crystal; space group; method; volume [Å³ per atom]; experimental value
2H-ScCuO2; P63/mmc; r²SCAN; 12.8; volume = 12.78 Å³/atom (11 K, diffraction)